Simulation summary

Crystal & Symmetry & System & Functional & a [Å] & Lattice parameter b [Å] & c lattice constant [Å] & ρ [g/cm^3] & Mean nearest-neighbor separation [Å] & Smallest first-neighbour distance of carbon [Å] & expt. \\
\hline
C8H5ClN4 & P-1, #2 & under biaxial strain of +0.5% in the (001) plane & r²SCAN+D3(BJ) & 3.709 & 9.924 & 11.23 & 1.605 & 1.219 & 1.081 & C8H5ClN4 (P-1): a = 3.755, b = 10.098, c = 11.314 Å (187 K, X-ray diffraction, on the paper's own axes) \\